DFT results

Q: What does MS0 give for AlRh9V2 [P4/mmm, tetragonal]?
A: The density of states within about 0.4 eV of the Fermi level is 0.681 states/eV per atom.

Task: estimate the r2SCAN result for GaHf2N (10-10) [P6_3/mmc, hexagonal] (13.8 Å thick film).
Answer: surface energy 2.50 J/m²

Task: estimate the MACE-MPA-0 (machine-learned potential) result for ZrSc3Ir6In4 [Pm].
Answer: energy of mixing from Sc2Ir3In2 and Zr2Ir3In2 in the R3m structure -0.459 meV/atom

Q: What does r2SCAN give for Li substituting for Pd in PdAl2 [Fm-3m] (1 in 8)?
A: The density of states within about 0.4 eV of the Fermi level is 0.373 states/eV per atom.

Task: estimate the PBEsol result for Na substituting for Ca in CaPt4Si2 [P42/mnm] (1 in 4).
Answer: substitution energy 1.74 eV

Task: estimate the RPA@PBEsol result for Co5Cr3 [Cmmm, orthorhombic] (remark: doubtful: it includes the strain energy of another functional's geometry).
Answer: energy of formation 0.16 eV per atom

Task: estimate the optPBE-vdW result for Al10CuMo4Ni [Pmmm, orthorhombic].
Answer: density of states within about 0.4 eV of the Fermi level 0.461 states/eV per atom

Q: What does r²SCAN+SOC give for In_Sc⁰ in Co2InSc [P4/mmm, tetragonal] (32-atom cell, chemical potentials of the pure elements)?
A: The defect formation energy is 1.26 eV.

Task: estimate the HISS result for AsGa2Sb (1 0 0) [Pmn2_1, orthorhombic] (8.3 Å thick film).
Answer: ionization potential 5.37 eV

Task: estimate the HSE06 result for NaPoSe2 (1 0 1) [I4_1/amd, tetragonal] (10.7 Å thick film) (remark: doubtful: it includes the strain energy of another functional's geometry).
Answer: surface energy 0.18 J/m²

Task: estimate the AM05 result for Pt3V (0001) [P6_3/mmc, hexagonal] (4.5 Å thick film) (remark: doubtful: it includes the strain energy of another functional's geometry).
Answer: surface energy 2.13 J/m²

Task: estimate the PBEsol result for F substituting for Cl in RbBr2Cl [P-1] (1 in 6).
Answer: substitution energy -1.27 eV

Task: estimate the rVV10 result for V_Se⁰ (site 2 of 5) in Hf2SSe5Sn [P3m1, trigonal] (supercell size: 36 atoms) (remark: doubtful: the moment doesn't fit the electron count, so bands are partly filled on this k-mesh).
Answer: net spin moment of the cell 1.111 μB and largest spin moment on one atom 0.135 μB

Task: estimate the LDA result for PdZn3 (1 0 0) [I4/mmm, tetragonal] (9.2 Å thick film).
Answer: density of states within about 0.2 eV of the Fermi level 0.316 states/eV per atom

Task: estimate the WC result for Pt4Sc2Zn3 [C2/m, monoclinic].
Answer: density of states within about 0.4 eV of the Fermi level 0.336 states/eV per atom

Q: What does HSE06 give for Cr_Mo (next to 3 S and 3 Se) in MoS3SeTa [P1, triclinic] (1 of 4 replaced)?
A: The largest spin moment on one atom is 2.711 μB.

Task: estimate the OFR2 result for Hg substituting for Ag in Ag3AsO4 [P-43n] (8.33% Hg).
Answer: density of states within about 0.4 eV of the Fermi level 0.071 states/eV per atom

Q: What does optB88-vdW give for Ag7Al3 [P-1, triclinic] (remark: doubtful)?
A: The density of states within about 0.2 eV of the Fermi level is 0.233 states/eV per atom.

Task: estimate the MACE-MPA-0 (machine-learned potential) result for V_O⁰ (3-fold site) in CaHfO3 [Imma, orthorhombic] (30-atom cell, chemical potentials of the pure elements).
Answer: defect formation energy 6.89 eV

Q: What does r2SCAN give for V_Ge⁰ in a sheet of Ge2PtS2Te2 (supercell size: 35 atoms) (remark: doubtful)?
A: The ionization potential is 5.19 eV.

Task: estimate the HSE06 result for LuN3W [R3c, rhombohedral].
Answer: energy of formation -0.99 eV per atom

Task: estimate the PBEsol result for Au3InSc4 (11-20) [R-3m, rhombohedral] (12.0 Å thick film).
Answer: density of states within about 0.2 eV of the Fermi level 0.883 states/eV per atom

Q: What does HSE06 give for FNiO2 [C222_1, orthorhombic] (remark: doubtful: a missing or small moment may come from starting with too little spin, or none)?
A: The density of states within about 0.2 eV of the Fermi level is 0.328 states/eV per atom.

Task: estimate the PET-OMat-S (machine-learned potential) result for V_Al⁰ (site 2 of 3) in AlAs2Ga [P3m1, trigonal] (48-atom cell, chemical potentials of the pure elements).
Answer: defect formation energy 3.55 eV

Q: What does PET-OMat-S (machine-learned potential) give for Cr2MoW3 [P4/mmm, tetragonal]?
A: The lowest optical phonon at the zone centre (negative if imaginary) is 88.82 cm⁻¹.

Q: What does PBEsol give for V2CoNi2Si4 [I4mm]?
A: The elastic constant C33 is 278.6 GPa, the elastic constant C44 is 50.37 GPa, the Poisson's ratio (Hill average) is 0.363, the longitudinal speed of sound in a polycrystal is 6.805 km/s, the transverse speed of sound in a polycrystal is 3.160 km/s and the elastic Debye temperature is 449.2 K.

Task: estimate the r2SCAN result for CoGeNb (1 1 0) [F-43m, cubic] (14.0 Å thick film).
Answer: surface energy 2.66 J/m²

Task: estimate the r²SCAN+rVV10 result for V_Si⁰ in Co9Si2Th [I4_1/amd, tetragonal] (supercell size: 24 atoms).
Answer: density of states within about 0.4 eV of the Fermi level 0.911 states/eV per atom, spin polarisation near the Fermi level -50.94 %, net spin moment of the cell 26.77 μB and largest spin moment on one atom 1.802 μB

When La2NiO4 (Cmce) is measured, the ordered moment is 1.7 μB (for Ni, roughly, by neutron diffraction).
Task: estimate the HSE06 result for LTO La2NiO4 (remark: doubtful: it relaxed to a cell whose proportions differ from the given one's by over 8%).
Answer: largest spin moment on one atom 1.725 μB

Task: estimate the r2SCAN result for V_F⁰ (site 2 of 3) in CsF7Sc2 [Cmmm, orthorhombic] (30-atom cell, chemical potentials of the pure elements).
Answer: defect formation energy 6.88 eV

Q: What does HSE06 give for He_i⁰ in C2O6RbTl [R-3, rhombohedral] (supercell size: 40 atoms)?
A: The calculated widest gap near the Fermi level is 3.392 eV and the calculated gap between filled and empty levels is 3.392 eV.

Q: What does r2SCAN give for P_N (site 2 of 2) in MoN6Sc5 [C2/m, monoclinic] (1 of 18 replaced)?
A: The density of states within about 0.4 eV of the Fermi level is 0.374 states/eV per atom.